DFT results

When tetragonal Sr<sub>2</sub>GaSbO<sub>6</sub>(100) surface [I4/m] (5.5 Å thin film) is calculated with WC (remark: doubtful: it includes the strain energy of another functional's geometry), the surface energy σ is 1.09 J/m2.

When a sheet of hexagonal hafnium(IV) selenide (HfSe<sub>2</sub>) [P6<sub>3</sub>/mmc] (4L) is calculated with LDA, the E<sub>vac</sub> − E<sub>CBM</sub> is 5.93 eV.

We ran PBE on KSbSe2 [P2/c] and found that its atomic volume is 34.6 Å³ per atom. In the lab, KSbSe2 (P-1) shows a volume of 30.48 Å³/atom (diffraction).

We ran PBEsol on orthorhombic FeCoB(110) surface [Fmmm] (7.1 Å thin film) and found that its mean nearest-neighbour (NN) spacing is 2.022 angstrom, its film thickness t from the outermost nuclear positions is 6.347 angstrom and its shortest interatomic distance is 1.930 angstrom.

When cubic NaSr<sub>2</sub>O<sub>6</sub>Cl [Fm-3m] is calculated with PBE, the atomic volume is 12.1 Å³ per atom.

When orthorhombic tridymite (SiO2) [C2221] is calculated with PBE+D4, the atomic volume is 14.3 Å³ per atom. Measurements on SiO2 (C2221) find a volume of 15.08 Å³/atom (diffraction).

When orthorhombic ordered Sn<sub>0.5</sub>Si<sub>0.5</sub>O<sub>2</sub>(110) surface [C222<sub>1</sub>] (5.1 Å thin film) is calculated with SevenNet-0 (machine-learned potential), the surface energy σ is 0.37 J/m2.

We ran r2SCAN on a neutral Ti monovacancy (V<sub>Ti</sub>) in orthorhombic ZrTiN [Cmmm] (calculated in a cell of 24 atoms) and found that its density of states within about 0.4 eV of the Fermi energy is 0.573 states/eV per atom.

When a neutral S monovacancy (V<sub>S</sub>) in B1 yttrium monosulphide (calculated in a cell of 32 atoms) is calculated with PBE, the density of states within about 0.4 eV of the Fermi energy is 0.487 states/eV per atom.

We ran PBE+D3(BJ) on BiSb3O4Br4 [I4mm] and found that its relative permittivity ε<sub>r</sub> (electronic contribution, averaged over directions) is 7.178 and its directionally averaged long-wavelength refractive index is 2.679.

We ran PET-OMat-S (machine-learned potential) on Cu substituting for Mg in Mg2CdZnO4 [P4/mmm] (1 in 8) and found that its substitution energy E<sub>sub</sub> is 4.78 eV.

When α-PbO2-type tin(IV) oxide(001) surface (13.1 Å thin film) is calculated with LDA, the ionisation energy is 7.55 eV. In the lab, SnO2 (rutile, P42/mnm) shows an ionisation energy of 8.5 eV.